First-principles data

BaGaSbO (space group Pmn21, orthorhombic) by r2SCAN meta-GGA -> atomic volume 26.2 Å3/atom
AcCu2Si2 (space group I4/mmm, tetragonal) by r2SCAN+rVV10 -> atomic volume 18.0 Å3/atom
CsCdSb (space group P4/nmm, tetragonal) by r2SCAN+rVV10 -> atomic volume 35.9 Å3/atom
CuMg2I5 (space group P21/m, monoclinic) by r2SCAN+rVV10 -> atomic volume 32.8 Å3/atom
L12 Ni3Sn by r2SCAN meta-GGA -> atomic volume 12.5 Å3/atom; vs measured: volume 13.03 Å³/atom (diffraction)
Mg2Ga2O5 (space group P21, monoclinic) by r2SCAN meta-GGA -> atomic volume 13.2 Å3/atom
Al2TaO4(PO4) (space group I-4, tetragonal) by r2SCAN+rVV10 -> atomic volume 18.6 Å3/atom
PaCoC2 (space group Amm2, orthorhombic) by r2SCAN meta-GGA -> atomic volume 12.1 Å3/atom
2H-MoTe2 (space group P63/mmc) by vdW-DF3-opt2 -> atomic volume 25.2 Å3/atom; vs measured: volume 24.96 Å³/atom (diffraction)
K2LaAu2Se2 (space group R-3m) by r2SCAN meta-GGA -> atomic volume 30.9 Å3/atom
Na4MgCr3O12 (space group C2/c, monoclinic) by r2SCAN meta-GGA -> atomic volume 13.0 Å3/atom
SrPd2Ga (space group P63/mmc, hexagonal) by r2SCAN meta-GGA -> atomic volume 21.9 Å3/atom
CaIr2B2 (space group Fddd, orthorhombic) by r2SCAN+rVV10 -> atomic volume 14.5 Å3/atom; vs measured: volume 14.59 Å³/atom (diffraction)
K2TeSe2 (space group Pmmn, orthorhombic) by r2SCAN meta-GGA -> atomic volume 32.2 Å3/atom
RbZn4AsP2 (space group R-3m, rhombohedral) by r2SCAN meta-GGA -> atomic volume 21.3 Å3/atom
orthorhombic epsilon-gallia by r2SCAN meta-GGA -> atomic volume 10.2 Å3/atom; vs measured: Ga2O3 (C2/m): volume 10.44 Å³/atom (273 K, diffraction)
K2Hf(BO3)2 (space group R-3m, rhombohedral) by r2SCAN meta-GGA -> atomic volume 12.7 Å3/atom
ScPO4 (scandium orthophosphate) (space group Cmcm, orthorhombic) by r2SCAN meta-GGA -> atomic volume 11.8 Å3/atom; vs measured: ScPO4 (I41/amd): volume 10.50 Å³/atom (diffraction)
Ba3CaPt2 (space group R3m) by r2SCAN meta-GGA -> atomic volume 41.9 Å3/atom
CaSiN2 (calcium silicon nitride) (space group Pna21, orthorhombic) by r2SCAN+rVV10 -> atomic volume 12.3 Å3/atom; vs measured: CaSiN2 (Pbca): volume 12.11 Å³/atom (150 K, diffraction)
zircon-type calcium chromate(VI) by r2SCAN+rVV10 -> atomic volume 13.4 Å3/atom; vs measured: volume 13.89 Å³/atom (diffraction)
NbOBr3 (space group Imm2) by r2SCAN+D4 -> atomic volume 28.0 Å3/atom
Cs2PbS3 (space group Cmcm, orthorhombic) by r2SCAN+rVV10 -> atomic volume 34.8 Å3/atom
NaPtB (space group P-6m2, hexagonal) by DFT (PBEsol) -> atomic volume 16.7 Å3/atom